DFT results

compound; space group; case; theory; volume [Å³/atom]; experiment
Ce2FeRuSi2; P-4m2; -; MACE-MPA-0 (machine-learned potential); 19.2; -
HfTiMo2O10; P-1; +0.8% uniaxial strain along [001]; HSE06; 16.1; -
MgLaLuO₄; No. 39; -; MACE-MPA-0 (machine-learned potential); 13.1; -
GaB₄P₄Sb; No. 44; -; r2SCAN; 14.4; -
Mn₃Ge; No. 139; -; PBEsol; 11.8; -
ScS₂; No. 12; -; PBEsol; 18.9; -
LaCuOS; No. 129; -; rev-vdW-DF2; 17.0; volume = 17.00 Å³/atom (diffraction)
TiB; Pnma; +2.4% biaxial strain in the (010) plane; rVV10; 11.1; unstrained TiB (Pnma): volume = 10.67 Å³/atom (diffraction)